tetragonal cadmium indium selenide (space group P-42m), +4.5% shear strain between [110] and [001] by LDA → calculated band-gap energy 0.72 eV; vs lab value: unstrained CdIn2Se4 (α, P-42m): band gap = 1.55 eV (indirect, photoconductivity)
rhombohedral bismuth ferrite (space group R3c), -1.5% biaxial strain in the (0001) plane, other dimensions held by HSEsol (remark: not the ground state) → largest on-site spin moment 3.977 μ_B; vs lab value: unstrained BiFeO3 (R3c): ordered moment = 3.8 μB (for Fe, approximate)
monoclinic Ba2LaNbS6 (space group C2/m), +0.8% biaxial strain in the (001) plane by HSE06@PBE → calculated lowest direct bandgap 1.853 eV
tetragonal GaSiTaO6 (space group P4_2nm), at 7.5 GPa by PET-OMAD-S (machine-learned potential) → volume per atom 9.5 Å^3/atom
KSrH3 (space group Pm-3m) by PBEsol → crystallographic density D_x 2.271 g/cc, mean nearest-neighbour (NN) spacing 2.469 angstrom, unit cell dimension a 4.561 angstrom, mean distance d_avg of the 6 nearest atoms from the K site 2.280 angstrom
orthorhombic ordered Mg0.5Zn0.5O (space group Pmc2_1), -1.6% uniaxial strain along [100] by PET-MAD-S 1.6 (machine-learned potential) → strain energy 1.237 meV atom⁻¹, uniaxial stress σ (positive in tension) -2.104 GPa
rhombohedral ordered LiTa0.5Nb0.5O3 (space group R3) by HSE06@PBE → calculated lowest direct bandgap 5.560 eV
Ru4Pb3Si (space group R3) by PET-MAD-S 1.6 (machine-learned potential) (remark: without LO-TO splitting) → top zone-centre optical mode 379 cm-1
Fe2Pb3O8 (space group C2) by PBE+U → enthalpy of formation -1.33 eV atom⁻¹
monoclinic silica (space group C2/c), +1.6% uniaxial strain along [001] by BKS (force field) (remark: doubtful: it relaxed to a cell whose proportions differ from the given one's by over 8%) → volume per atom 13.4 Å^3/atom; vs lab value: unstrained SiO2 (C2/c): volume = 17.22 Å³/atom (diffraction)
ZrSiO4 (space group P63mc) by PBE → calculated lowest direct bandgap 4.919 eV
AlBiSc2O6 (space group R32) by MACE-MPA-0 (machine-learned potential) → single-crystal elastic constant C44 22.15 GPa, polycrystalline Poisson's ratio ν (Hill average) 0.376, v_L (polycrystal) 5.757 km s⁻¹, transverse wave speed c_T in a polycrystalline solid 2.565 km s⁻¹, elastic Debye temperature θ_D 369.6 K
trigonal CoPtCu (space group P3m1) by PW91 → mean density of states in a window of roughly ±0.2 eV centred on E_F 0.910 states/eV per atom, average Fermi velocity 3.737 10⁵ m/s, spin polarization P close to the Fermi level -63.16 %, largest on-site spin moment 1.770 μ_B
WMoSe4 (space group P-6m2), +2.4% biaxial strain in the (0001) plane by PBE+D3(BJ) → strain energy 15.03 meV atom⁻¹, half-trace of the in-plane stress tensor (compression negative) 4.982 GPa
cubic ordered Ti0.5Hf0.5O2 (space group F-43m) by PBEsol → crystallographic density D_x 2.992 g/cc, mean nearest-neighbour (NN) spacing 1.828 angstrom, unit cell dimension a 8.638 angstrom, mean distance d_avg of the 4 nearest atoms from the Ti site 1.807 angstrom; vs lab value: Ti0.5Hf0.5O2 (Pbcn): density = 7.21 g/cm³
rhombohedral AgCuAl2 (space group R3m), -2% biaxial strain in the (11-20) plane by PET-MAD-S 1.6 (machine-learned potential) → volume per atom 14.8 Å^3/atom